DFT results

trigonal Se₄TaW (space group P3̄m1)
functional: rSCAN
density of states within about 0.4 eV of the Fermi energy: 0.332 states/eV per atom

orthorhombic AlAsCd₃Pt₃ (space group Pmm2)
functional: DFT-PBE
theoretical bandgap: 0.0 eV

Cd4SSe2Te (space group Pm), -1% biaxial strain in the (001) plane
functional: Stillinger-Weber (force field)
elastic strain energy: 1.816 meV atom⁻¹
mean biaxial stress (tension positive): -1.039 GPa

orthorhombic N₃NbTaTi (space group Amm2)
functional: SevenNet-0 (machine-learned potential)
remark: without LO-TO splitting
highest phonon wavenumber at q = 0 (without LO–TO splitting): 575 1/cm

alpha-quartz silica (space group P3₂21), +2% biaxial strain in the (0001) plane
functional: DFT-PBE
a: 5.130 Å
lattice constant c: 5.493 Å
ρ: 2.391 g/cm³
mean distance to the closest neighbouring atom: 1.627 Å
shortest O–X distance (X in the first shell): 1.627 Å
longest O–neighbour distance in the first coordination sphere: 1.628 Å
observed: unstrained SiO2 (alpha-quartz, P3121): a = 4.913, c = 5.405 Å (powder XRD); unstrained SiO2 (α-quartz, P3121): density = 2.6 g/cm³ (single crystal)

CaCo2Ge2 (space group I4/mmm), on the lattice of CaPd2Ge2
functional: DFT-PBEsol
mean distance to the closest neighbouring atom: 2.564 Å
average nearest-neighbor distance at the 4-coordinate Co site: 2.380 Å

monoclinic AsCu₆S₈Sb (space group Pm), -1.2% biaxial strain in the (100) plane
functional: DFT-PBE
a: 6.299 Å
b-axis lattice constant: 7.466 Å
lattice constant c: 6.470 Å
ρ: 4.553 g/cm³
mean distance to the closest neighbouring atom: 2.295 Å
shortest Cu–X distance (X in the first shell): 2.275 Å

hexagonal MoTe₈V₂W (space group P6̄m2)
functional: LDA+U
magnetic moment: 0.2 μ_B/atom

MnCoAs (space group Pnma)
functional: DFT-PBE
a: 6.137 Å
b-axis lattice constant: 3.618 Å
lattice constant c: 6.960 Å

trigonal S₄SnTi (space group P3m1), +1% biaxial strain in the (0001) plane
functional: GW (G₀W₀@PBE)
theoretical bandgap: 1.3 eV

orthorhombic MoW (space group Cmmm), -4.5% biaxial strain in the (001) plane
functional: PET-OMat-S (machine-learned potential)
mean atomic volume: 15 Å³/atom

ZrTe₂ (zirconium ditelluride), two-dimensional structure, +1.5% biaxial strain in its plane
functional: DFT (LDA)
theoretical bandgap: 0.0 eV

tetragonal In₆MoTa (space group P4/mmm)
functional: SevenNet-l3i5 (machine-learned potential)
elastic constant C11: 129.4 GPa
elastic constant C12: 137.0 GPa
elastic constant C13: 78.89 GPa
elastic constant C33: 154.6 GPa
elastic constant C44: 20.50 GPa

orthorhombic AlAs₂GaIn₂Sb₂ (space group Fmm2)
functional: DFT-r2SCAN
remark: doubtful: it includes the strain energy of another functional's geometry
ΔH_f: -0.3 eV atom⁻¹

rhombohedral C₂HfSi (space group R3m)
functional: r²SCAN+rVV10
remark: doubtful
reciprocal of the direction-averaged inverse hole effective mass: 1.122 m_e

MgZn2-type TiZn₂, +3% biaxial strain in the (0001) plane
functional: DFT-PBEsol
elastic strain energy: 18.23 meV atom⁻¹
mean biaxial stress (tension positive): 6.233 GPa

trigonal CSnTlV (space group P3m1)
functional: PET-OMat-S (machine-learned potential)
mean atomic volume: 21 Å³/atom

rhombohedral MgSe₂Sr (space group R3̄m)
functional: DFT-PBEsol
Debye temperature from elastic constants: 294.1 K

rhombohedral Au₂In₃Sn (space group R3m)
functional: PBE+D3(BJ)
density of states within about 0.2 eV of the Fermi energy: 0.357 states/eV per atom

Cd3ZnTe4 (space group P-43m)
functional: CHGNet 0.3.0 (machine-learned potential)
mean atomic volume: 35 Å³/atom

KNaFeF4 (space group I4mm)
functional: DFT-r2SCAN
mean atomic volume: 15 Å³/atom

trigonal CdS₂Zn (space group P3m1), +0.5% biaxial strain in the (0001) plane
functional: DFT-PBEsol
minimum optical phonon frequency ω_min at the Γ point (imaginary modes negative): 35.21 1/cm

hexagonal C₃Ru₂ (space group P6₃/mmc), on the lattice of Ru2B3
functional: DFT-PBEsol
mean distance to the closest neighbouring atom: 1.917 Å
d_avg (C site to first-shell neighbours): 1.893 Å

cubic AgCu₂Sn (space group Fm3̄m)
functional: r²SCAN+rVV10
density of states within about 0.2 eV of the Fermi energy: 0.213 states/eV per atom
mean magnitude of the group velocity on the Fermi surface: 12.68 10⁵ m/s